Ag1 Ga3 Sr2 (P-6m2); SevenNet-0 (machine-learned potential); formation enthalpy: -0.42 eV per atom
Ag2 Br2 Hg1 I2 (P1); TM; calculated min. direct gap: 1.415 eV
ordered AlP0.5Sb0.5 (I-42d); DFT (LDA) (remark: doubtful: it includes the strain energy of another functional's geometry); formation enthalpy: -0.35 eV per atom
C1 Cl6 In4 O1 (R3m); RS-DDH; calculated E_g: 3.65 eV
Nb1 O8 Si2 Y1 (I-4m2); DD-r2SCANH; calculated min. direct gap: 5.133 eV
Au1 Cu6 Si1 (P-6m2); DFT-PBEsol; cell volume per atom: 12.2 A^3/atom
ordered Si0.5Ge0.5 (R-3m); DFT-PBEsol; calculated min. direct gap: 0.628 eV
ordered Sc0.5Ga0.25Al0.25N (I-4), (001) in-plane biaxial strain of +2.4%; DFT-HSE06; calculated min. direct gap: 4.206 eV
PbSn3Te4 (Cmmm); SG4; formation enthalpy: -0.32 eV per atom
Hf1 Mo1 P1 (P-62m); revTPSS; D(E) averaged from about 0.2 eV below to about 0.2 eV above E_F: 0.386 states/eV per atom
Ba1 O6 Te1 W1 (P3); PET-OMAD-S+D3(BJ) (machine-learned potential); modulus of rigidity (Hill average): 26.49 GPa; VRH Young's modulus: 68.16 GPa; stiffness matrix element C11: 134.2 GPa; stiffness matrix element C12: 82.57 GPa; stiffness matrix element C13: 27.31 GPa; stiffness matrix element C33: 44.14 GPa
alpha-molybdenum ditelluride; PBEsol on HSE06 bands with spin–orbit coupling; mean transverse hole mobility μ_h (⊥ loading axis, T = 300 K): 116.3 cm²/(V s)
ordered TiSi0.5Sn0.5 (I-4m2); DFT-r2SCAN; electron-phonon resistivity at 300 K: 43.2 micro-ohm cm
As1 Li1 Sr1 (P63/mmc); optB88-vdW; calculated min. direct gap: 1.432 eV
ScSbCr2O6 (R3); DFT-PBEsol (remark: not the ground state); lowest optical phonon frequency at Γ (imaginary shown as negative): 127.4 cm-1
I1 O6 Sr2 Tl1 (R3); r2SCAN+D3(BJ); calculated E_g: 2.80 eV
Nb2 Pd3 Ta1 (P4/mmm); DFT-HSE06; D(E) averaged from about 0.2 eV below to about 0.2 eV above E_F: 0.631 states/eV per atom
RaS2 (C2/c); TASK (remark: doubtful); reciprocal of the direction-averaged inverse hole effective mass: 2.022 m_0
As1 Ni1 Y1 (P-6m2); BEEF-vdW; cell volume per atom: 18.6 A^3/atom
TiCoPdGa (I-4m2), at 4 GPa; rMS-RPBEl; cell volume per atom: 13.2 A^3/atom
ordered Mg0.5Cd0.5Se0.75S0.25 (Imm2); DFT-HSE06; calculated E_g: 1.10 eV
Mn4Pd3Cu (P4/mmm); DFT-PBEsol (remark: not the ground state; doubtful); D(E) averaged from about 0.2 eV below to about 0.2 eV above E_F: 0.537 states/eV per atom; spin polarization near E_F: -46.98 %
Bi1 Fe1 La3 (R3m), (0001) in-plane biaxial strain of -1%; HSE12s+SOC; cell volume per atom: 28.9 A^3/atom
Ru1 Ta5 (Cmmm); DFT-PBEsol; bulk modulus K: 230 GPa
ordered Ge0.875Si0.125 (Cm), sheared by +4.5% between the [100] and [010] axes; Tersoff (force field); strain-induced change in total energy: 6.936 meV/atom; shear stress τ: 2.201 GPa
Pb1 Ti2 Zn1 (P4/mmm), with the lattice vectors of Ti2ZnGa; HSEsol; lowest optical phonon frequency at Γ (imaginary shown as negative): 168.5 cm-1
Pb3 Se6 Sn2 (C2), with the lattice vectors of Sn2Ge3Se6; WC; D(E) averaged from about 0.4 eV below to about 0.4 eV above E_F: 0.354 states/eV per atom
ordered Zn0.25Cd0.75Te (P3m1); r2SCAN+D3(BJ)-ATM; lowest optical phonon frequency at Γ (imaginary shown as negative): 23.75 cm-1
KH2I (Pmmn); DFT-r2SCAN; cell volume per atom: 32.5 A^3/atom
Au3 Ge1 (Pm-3m); DFT-HSE06; bulk modulus K: 119 GPa
Sr2SnI6 (C2/m); rVV10; cell volume per atom: 44.0 A^3/atom
baddeleyite-type hafnium oxide, under an applied pressure of 6 GPa; PET-OMAD-S (machine-learned potential); bulk modulus K: 201 GPa [lab value: HfO2 (P21/c): bulk modulus 195 GPa (X-ray diffraction under pressure)]